DFT results

Al9Cu4Ir2 in No. 164; SevenNet-0 (machine-learned potential); B_0: 117 GPa
A15 IrNb3, +0.5% [111] uniaxial strain; PET-OMAD-S (machine-learned potential); volume per atom: 16.7 Å^3/atom; vs experiment: unstrained IrNb3 (Pm-3n): volume = 16.89 Å³/atom (diffraction)
YYbLi2F8 in No. 82; r2SCAN0 (remark: 4f levels left out); calculated energy band gap: 11.59 eV
BaSrO4 in No. 5, with the lattice vectors of SrCaO4; RS-DDH; calculated energy band gap: 5.61 eV
Sn2ZrHfAs2 in No. 99; r2SCAN; density of states within about 0.2 eV of the Fermi energy: 0.408 states/eV per atom
Ba2ScSe4 in I4/mmm; r2SCAN+rVV10 (remark: doubtful: the average over energy may be far from the value at the Fermi level itself, and can even change the other way); density of states within about 0.2 eV of the Fermi energy: 1.028 states/eV per atom
TaBiO4 in No. 13, with the lattice vectors of InTaO4; r2SCAN; average nearest-neighbor distance: 1.953 Å; mean distance d_avg of the 6 nearest atoms from the Bi site: 2.295 Å
Al2AuS3I in No. 8; DD-RSH-CAM; calculated energy band gap: 2.92 eV